With PBE+D3(BJ), we obtain for In₃GaSe₃S (P3m1) an average volume per atom of 27.3 A^3/atom.

With r2SCAN, we obtain for hexagonal YAlO3 (P63/mmc) (-2.4% uniaxial strain along [1-100]) an a of 3.395 Å, a c-axis lattice parameter of 11.49 Å, a D_calc of 4.674 g/cm³, a mean nearest-neighbour distance of 1.923 Å, a smallest first-neighbour distance of yttrium of 2.233 Å and a distance from yttrium to the furthest atom in its first coordination sphere of 2.248 Å. In experiments on unstrained YAlO3 (hexagonal, P63/mmc), a = 3.678, c = 10.52 Å. In experiments on unstrained YAlO3 (perovskite, Pnma), the density is 5.35 g/cm³ (from unit-cell volume).

With SevenNet-0 (machine-learned potential), we obtain for barium lanthanum iron oxide (BaLaFe₂O₆) (Fm-3m) an average volume per atom of 12.6 A^3/atom.

With HSE06@PBE, we obtain for barium strontium hafnium oxide (BaSrHf₂O₆) (Pmm2) a theoretical bandgap energy of 5.39 eV.

With PBEsol, we obtain for Sr₂FeO₃Cl (P4/nmm) (under uniaxial strain of -3% in the [110] direction) a maximum site-projected spin moment of 3.421 μB, a ΔE vs. the undeformed cell of 7.334 meV/atom and a tension-positive uniaxial stress of -4.933 GPa. In experiments on unstrained Sr2FeO3Cl (P4/nmm), the ordered moment is 3.929 μB (for Fe, 4 K, neutron powder diffraction).

Calculations on intermetallic Ti₂Ag (I4/mmm) (under uniaxial strain of +3% in the [110] direction) with r2SCAN yield an average volume per atom of 17.2 A^3/atom.

With GFN1-xTB (tight binding), we obtain for Al₄PAs₃ (Amm2) (+2.25% equibiaxial strain in (001)) an average volume per atom of 21.9 A^3/atom.

With PBE, we obtain for lanthanum nickel phosphide (La₃Ni₃P₇) (Amm2) a ΔEf of -0.91 eV atom⁻¹.